At the DFT (PBEsol) level, In2AlGaPAs3 (space group Cm) shows a computed band gap of 0.48 eV.

At the DD-r2SCANH level, SiSbTe₃ (space group R3̄) shows a computed band gap of 0.96 eV. Experimentally, SiSbTe3 (R-3) has a band gap of 0.6 eV (powder, optical absorption edge).

At the DFT (PBEsol) level, Ca₄MgTe₂S₃ (space group Imm2) (remark: doubtful: the cell and its end members may not have kept one structure) shows an energy of mixing from Ca4MgS5 and Ca4MgTe5 in the Immm structure of 74.06 meV/atom.

According to MACE-MPA-0 (machine-learned potential), ZrNbSn (space group I4/mmm) ((110)-plane biaxial strain: +1%) (remark: without LO-TO splitting) has a top optical phonon of 209 cm-1.

At the HSE12s level, AuBO₂ (space group C2/m) (keeping the AgBO₂ lattice) shows a computed band gap of 2.61 eV.

At the DFT (PBEsol) level, Fr₅CuO₂Po (space group P4/mmm) shows a lowest optical phonon at the zone centre (negative if imaginary) of 25.75 cm⁻¹.

At the DFT (PBEsol) level, BiNbO₄ (space group Pbcn) shows a static permittivity of 72.7. In experiments on BiNbO4 (Pnna), the static permittivity is 42.7 (ceramic, microwave, with 0.8 wt% V2O5 sintering aid, sintered 960 C).

At the r2SCAN meta-GGA level, zinc-blende AlP (under uniaxial strain of +1.2% in the [111] direction) shows an energy relative to the unstrained cell of 1.475 meV/atom and a uniaxial stress, positive in tension of 1.924 GPa.

According to DFT (PBEsol), La₂Pd₂O₅ (space group P4₂/m) (under +4.5% shear between [001] and [110]) has a lowest optical phonon at the zone centre (negative if imaginary) of 93.79 cm⁻¹, a mean electronic relative permittivity of 7.490 and a long-wavelength refractive index (mean over directions) of 2.737.

According to r2SCAN meta-GGA, Na₅BiF₈ (space group C2/m) (remark: doubtful) has a mean electron mass of 1.20 m_e.

At the DFT-LDA level, tetragonal Mn3Ge (space group I4/mmm) (remark: not the ground state) shows a density of states within about 0.2 eV of the Fermi level of 1.147 states/eV per atom, a mean Fermi velocity of 2.172 10⁵ m/s, a spin polarisation near the Fermi level of 18.12 % and a largest spin moment on one atom of 1.152 μB. Experiment gives it an ordered moment of 3.4 μB (D0_22, for Mn, 298 K, composition Mn3.4Ge, site I).

According to DFT (PBEsol), TaMoSi₂ (space group Pmm2) has a computed band gap of 0.00 eV.